Calculated properties

| compound | space group | system | lab value | method | remark | result |
|---|---|---|---|---|---|---|
| W6PtAl | Pm-3 | - | - | LAK | - | electronic density of states near the Fermi level (within about 0.2 eV) 0.321 states/eV per atom |
| TiTe2 | - | nanosheet | - | r2SCAN meta-GGA | - | electronic density of states near the Fermi level (within about 0.2 eV) 0.424 states/eV per atom |
| TiMoCr2 | Fm-3m, cubic | - | - | r2SCAN meta-GGA | - | electronic density of states near the Fermi level (within about 0.2 eV) 1.022 states/eV per atom; average Fermi velocity 4.150 10⁵ m/s |
| LuYZrTa | Pmm2 | -2.25% biaxial strain in the (001) plane | - | r2SCAN meta-GGA | - | electronic density of states near the Fermi level (within about 0.2 eV) 1.086 states/eV per atom; average Fermi velocity 2.552 10⁵ m/s; energy relative to the unstrained structure 11.61 meV/atom; avg. in-plane stress (+ = tension) -3.085 GPa |
| CoTiNi2Ge4 | Pm, monoclinic | (100) biaxial strain, ε = +1% | - | DFT (PBE) | - | electronic density of states near the Fermi level (within about 0.2 eV) 0.553 states/eV per atom; energy relative to the unstrained structure 0.460 meV/atom; avg. in-plane stress (+ = tension) 0.666 GPa |
| TiReS4 | P-6m2, hexagonal | - | - | rev-vdW-DF2 | - | electronic density of states near the Fermi level (within about 0.2 eV) 0.723 states/eV per atom |
| Pd2GeSi | P4mm | +0.75% shear strain between [110] and [001] | - | revTPSS | - | electronic density of states near the Fermi level (within about 0.2 eV) 0.251 states/eV per atom; average Fermi velocity 7.255 10⁵ m/s |
| V3Ga | Cmmm | - | - | r2SCAN meta-GGA | - | electronic density of states near the Fermi level (within about 0.2 eV) 0.904 states/eV per atom; average Fermi velocity 3.250 10⁵ m/s |
| Mn3PtNi2Sb3 | P3m1, trigonal | (0001) biaxial strain, ε = -3% | - | AM05 | - | electronic density of states near the Fermi level (within about 0.2 eV) 0.233 states/eV per atom; spin polarization near the Fermi level 85.15 %; maximum atom-resolved spin moment 3.585 μ_B |
| LiAuCu | Imma, orthorhombic | - | - | DFT (PBE) | - | electronic density of states near the Fermi level (within about 0.2 eV) 0.297 states/eV per atom |
| Pb4C3Ge | P-43m | +1.5% uniaxial strain along [110], other dimensions held | - | DFT (PBE) | - | electronic density of states near the Fermi level (within about 0.2 eV) 0.212 states/eV per atom; energy relative to the unstrained structure 1.570 meV/atom; uniaxial stress (+ tensile, − compressive) 1.638 GPa |
| AgIn3 | I4/mmm | +2% biaxial strain in the (001) plane | - | DFT-LDA | - | electronic density of states near the Fermi level (within about 0.2 eV) 0.414 states/eV per atom; average Fermi velocity 12.58 10⁵ m/s; energy relative to the unstrained structure 5.525 meV/atom; avg. in-plane stress (+ = tension) 1.757 GPa |
| WSSe | - | nanosheet, lattice parameters set to SnSSe values | - | WC | doubtful | electronic density of states near the Fermi level (within about 0.2 eV) 0.587 states/eV per atom |
| MoGeSi | I4mm | -0.75% uniaxial strain along [001] | - | r2SCAN meta-GGA | - | electronic density of states near the Fermi level (within about 0.2 eV) 0.080 states/eV per atom |
| WAg | Pm-3m, cubic | - | - | RPBE | - | electronic density of states near the Fermi level (within about 0.2 eV) 1.314 states/eV per atom; average Fermi velocity 3.562 10⁵ m/s |
| CsCl-type TiCo | - | - | - | BLYP | - | electronic density of states near the Fermi level (within about 0.2 eV) 0.989 states/eV per atom; average Fermi velocity 3.169 10⁵ m/s; spin polarization near the Fermi level 33.97 %; maximum atom-resolved spin moment 0.895 μ_B |
| PtCoNiSi6 | I4mm, tetragonal | - | - | RPBE | - | electronic density of states near the Fermi level (within about 0.2 eV) 0.166 states/eV per atom |
| FeCo9 | P-6m2 | +4.5% uniaxial strain along [1-100], other dimensions held | - | DFT (PBEsol) | - | electronic density of states near the Fermi level (within about 0.2 eV) 0.977 states/eV per atom; spin polarization near the Fermi level -66.16 %; maximum atom-resolved spin moment 2.569 μ_B |
| AgCu2Sb | F-43m, cubic | 2 GPa | - | DFT (PBEsol) | - | electronic density of states near the Fermi level (within about 0.2 eV) 0.332 states/eV per atom; average Fermi velocity 6.269 10⁵ m/s |
| AuInSn3 | Cc, monoclinic | - | - | revPBE | - | electronic density of states near the Fermi level (within about 0.2 eV) 0.381 states/eV per atom |
| RuCo | R-3m, rhombohedral | - | - | DFT (PBEsol) | not the ground state | electronic density of states near the Fermi level (within about 0.2 eV) 1.379 states/eV per atom; average Fermi velocity 4.053 10⁵ m/s; spin polarization near the Fermi level -8.30 %; maximum atom-resolved spin moment 0.917 μ_B; energy relative to the P3m1 phase 65.73 meV/atom |
| Nb2RuAg | P4/mmm | - | - | r2SCAN meta-GGA | - | electronic density of states near the Fermi level (within about 0.2 eV) 0.917 states/eV per atom; average Fermi velocity 3.962 10⁵ m/s |
| ZrCrN2 | R-3m, rhombohedral | 6 GPa | - | BLYP | - | electronic density of states near the Fermi level (within about 0.2 eV) 0.252 states/eV per atom; average Fermi velocity 5.888 10⁵ m/s; spin polarization near the Fermi level -69.87 %; maximum atom-resolved spin moment 2.247 μ_B |
| L12 CuPt3 | Pm-3m | +3.6% shear strain between [110] and [001] | - | DFT-LDA | - | electronic density of states near the Fermi level (within about 0.2 eV) 0.777 states/eV per atom; average Fermi velocity 4.145 10⁵ m/s; energy relative to the unstrained structure 7.005 meV/atom |
| AgNiAsBr | R3m, rhombohedral | 6 GPa | - | PBE+SOC | - | electronic density of states near the Fermi level (within about 0.2 eV) 0.603 states/eV per atom; average Fermi velocity 3.492 10⁵ m/s |
| Be2TaVC2 | P-6m2 | - | - | r2SCAN meta-GGA | - | electronic density of states near the Fermi level (within about 0.2 eV) 0.441 states/eV per atom |
| bcc Ti | - | - | - | DFT-LDA | - | electronic density of states near the Fermi level (within about 0.2 eV) 2.007 states/eV per atom; average Fermi velocity 3.256 10⁵ m/s; elastic stiffness constant C11 112.0 GPa; elastic stiffness constant C12 126.6 GPa; elastic stiffness constant C44 34.83 GPa |
| Bi2RuAlO6 | P4/mmm, tetragonal | - | - | SCAN | - | electronic density of states near the Fermi level (within about 0.2 eV) 0.469 states/eV per atom |
| tetragonal perovskite SrRuO3 | I4/mcm, tetragonal | +3% axial strain in the [001] direction | SrRuO3 (Pnma): ordered moment 1.4 μB (for Ru, at a low temperature, by neutron diffraction, on a powder) | DFT (PBE) | - | electronic density of states near the Fermi level (within about 0.2 eV) 0.436 states/eV per atom; spin polarization near the Fermi level -32.51 %; maximum atom-resolved spin moment 1.362 μ_B; energy relative to the unstrained structure 6.728 meV/atom; uniaxial stress (+ tensile, − compressive) 5.337 GPa |
| B2 ErZn | Pm-3m | +1% uniaxial strain along [110] | - | r²SCAN+D4 | - | electronic density of states near the Fermi level (within about 0.2 eV) 1.262 states/eV per atom; average Fermi velocity 2.450 10⁵ m/s; spin polarization near the Fermi level -45.58 %; maximum atom-resolved spin moment 2.773 μ_B; uniaxial stress (+ tensile, − compressive) 0.943 GPa |
| Fe3Co2Pt | P2/m, monoclinic | (001) biaxial strain, ε = +1.5% | - | DFT (PBE) | - | electronic density of states near the Fermi level (within about 0.2 eV) 0.747 states/eV per atom; spin polarization near the Fermi level -55.65 %; maximum atom-resolved spin moment 2.773 μ_B; energy relative to the unstrained structure 5.365 meV/atom; avg. in-plane stress (+ = tension) 4.763 GPa |
| AgLiCu2Te2 | P-3m1, trigonal | lattice parameters set to NaLiCu2Te2 values | - | DFT-LDA | - | electronic density of states near the Fermi level (within about 0.2 eV) 0.136 states/eV per atom |